Formula & Symmetry & System & Functional & Remark & Result & experiment \\
\hline
NaMnAs & P4/nmm & -1.2% biaxial strain in the (110) plane & PBEsol & - & maximum spin magnetic moment on a single atom 3.291 μB; strain energy E$_{s}$ 1.776 meV atom⁻¹; direction-averaged in-plane stress σ$_{ip}$ (positive for tension) -1.195 GPa & unstrained NaMnAs (PbFCl type, P4/nmm): ordered moment 4.01 μB (for Mn, extrapolated to 0 K) \\
ZrMoN2 & P-6m2 & -2% biaxial strain in the (10-10) plane & r2SCAN+rVV10 & - & density of states within about 0.2 eV of the Fermi energy 0.436 states/eV per atom & - \\
Fe & Fm-3m & spins alternating (001) planes & PBEsol & doubtful & maximum spin magnetic moment on a single atom 1.277 μB & Fe (fcc, Fm-3m): ordered moment 0.7 μB (for Fe, metastable fcc phase) \\
α′-CoFe & - & - & PW91 & - & density of states within about 0.2 eV of the Fermi energy 0.716 states/eV per atom; mean Fermi velocity ⟨v$_{F}$⟩ 3.878 10⁵ m/s; electron spin polarization in an energy window around E$_{F}$ -55.81 %; maximum spin magnetic moment on a single atom 2.781 μB & ordered moment 2.9 μB (for Fe, ordered alloy, neutron diffraction and magnetometer) \\
CrTiCN & R3m & -1% biaxial strain in the (0001) plane & WC & not the ground state & magnetic moment per atom 0.31 μB/atom & - \\
Ta$_{2}$NbSi$_{6}$ & C222 & +1% biaxial strain in the (001) plane & PBE & doubtful: the average over energy may be far from the value at the Fermi level itself, and can even change the other way & density of states within about 0.2 eV of the Fermi energy 0.361 states/eV per atom & - \\
TiAl & P-6m2 & - & MACE-MPA-0 (machine-learned potential) & without LO-TO splitting & highest Γ-point phonon frequency 215 cm⁻¹ & - \\
Pb$_{2}$ZrTiO$_{6}$ (PZT 50/50) & P4/mmm & started as Cmmm & LDA & doubtful: it includes the strain energy of another functional's geometry & total energy with respect to the P4/mmm structure -0.01 meV atom⁻¹ & - \\
WMo$_{3}$S$_{8}$ & P6$_{3}$/mmc & - & rev-vdW-DF2 & - & incompressibility 63 GPa & - \\
Pb2SSe & R-3m & +1.5% shear strain between [1-100] and [0001] & MACE-MPA-0 (machine-learned potential) & without LO-TO splitting & highest Γ-point phonon frequency 180 cm⁻¹ & - \\
Rh$_{2}$Ni & P$\bar{3}$m1 & - & PBEsol & - & density 11.61 g/cm³; mean nearest-neighbor separation 2.552 Å; unit-cell parameter a 2.635 Å; lattice constant c 6.290 Å; average nearest-neighbor distance at the 12-coordinate Rh site 2.623 Å & - \\
InSc2BN4 & I-4m2 & - & MACE-MPA-0 (machine-learned potential) & - & mean atomic volume 11.2 Å3/atom & - \\
ε-tantalum nitride & P$\bar{6}$2m & +1% biaxial strain in the (0001) plane & PBEsol & - & strain energy E$_{s}$ 4.559 meV atom⁻¹; direction-averaged in-plane stress σ$_{ip}$ (positive for tension) 6.610 GPa & - \\
HgLu$_{2}$O$_{4}$ & I4/mmm & - & MACE-MPA-0 (machine-learned potential) & - & E$_{f}$ -1.95 eV per atom & - \\
WGeSi & Cm & +2% uniaxial strain along [010] & r2SCAN & - & theoretical electronic band gap 0.00 eV & - \\
W$_{4}$Se$_{7}$S & - & nanosheet & PET-OMat-S (machine-learned potential) & - & E$_{f}$ -0.59 eV per atom & - \\
Bi$_{4}$SeTe$_{5}$ & - & nanosheet & HSE06@PBE & - & theoretical electronic band gap 1.39 eV & - \\
Pb$_{2}$SnNb$_{3}$O$_{9}$ & P$\bar{3}$m1 & +1.6% biaxial strain in the (0001) plane & r2SCAN & - & density of states within about 0.4 eV of the Fermi energy 0.344 states/eV per atom; strain energy E$_{s}$ 2.313 meV atom⁻¹; direction-averaged in-plane stress σ$_{ip}$ (positive for tension) 2.012 GPa & - \\
WSeTe & P$\bar{3}$m1 & -1% biaxial strain in the (0001) plane & SevenNet-0+D3(BJ) (machine-learned potential) & - & lowest zone-center optical phonon frequency (negative if imaginary) 16.95 cm⁻¹ & - \\
Si & - & sheet & HSE03 & - & theoretical electronic band gap 0.00 eV & - \\
In$_{4}$P$_{2}$AsSb & P$\bar{4}$m2 & at 8 GPa & PBEsol & - & mean atomic volume 25.3 Å3/atom & - \\
In$_{2}$AlGaO$_{6}$ & Cm & -4.5% biaxial strain in the (100) plane & SevenNet-0 (machine-learned potential) & - & strain energy E$_{s}$ 38.50 meV atom⁻¹; direction-averaged in-plane stress σ$_{ip}$ (positive for tension) -11.18 GPa & - \\
W$_{2}$S$_{3}$Se & P3m1 & - & PBE+D3(BJ) & - & lowest zone-center optical phonon frequency (negative if imaginary) 29.08 cm⁻¹; orientationally averaged electronic relative permittivity ε$_{r}$,∞ 12.07; mean long-wavelength refractive index 3.474 & - \\
TaMo$_{3}$S$_{8}$ & Imm2 & +1.5% biaxial strain in the (010) plane & r2SCAN+D3(BJ) & - & unit-cell parameter a 3.262 Å; lattice constant b 24.28 Å; lattice constant c 5.653 Å; density 5.380 g/cm³; mean nearest-neighbor separation 2.422 Å; min. Mo–1NN distance 2.419 Å & - \\
C11b tungsten disilicide & - & - & PBE & - & mean atomic volume 13.7 Å3/atom & volume 13.48 Å³/atom (diffraction) \\
Hf$_{3}$S$_{5}$Se & - & nanosheet & rev-vdW-DF2 & - & lowest zone-center optical phonon frequency (negative if imaginary) 45.74 cm⁻¹ & - \\
FeNi$_{2}$O$_{3}$ & P$\bar{3}$m1 & +1.6% biaxial strain in the (10-10) plane & PBE+U & not the ground state & maximum spin magnetic moment on a single atom 3.615 μB & - \\
HfSn$_{2}$O$_{6}$ & P$\bar{3}$m1 & - & MACE-MPA-0 (machine-learned potential) & - & mean atomic volume 11.0 Å3/atom & - \\
Sn$_{3}$SeTe$_{2}$ & P$\bar{3}$m1 & - & MS2 & - & theoretical electronic band gap 0.00 eV & - \\
Si$_{5}$GeN$_{8}$ & Pm & +0.75% biaxial strain in the (001) plane & SevenNet-l3i5+D3(BJ) (machine-learned potential) & - & strain energy E$_{s}$ 1.481 meV atom⁻¹; direction-averaged in-plane stress σ$_{ip}$ (positive for tension) 2.946 GPa & - \\
PbGe$_{2}$SiTe$_{5}$ & Cm & - & MACE-MPA-0 (machine-learned potential) & - & lowest zone-center optical phonon frequency (negative if imaginary) -192.8 cm⁻¹ & - \\
Ga$_{3}$SeS$_{2}$ & C2/m & +1.6% biaxial strain in the (010) plane & PET-MAD-S 1.6+D3(BJ) (machine-learned potential) & - & mean atomic volume 23.0 Å3/atom & - \\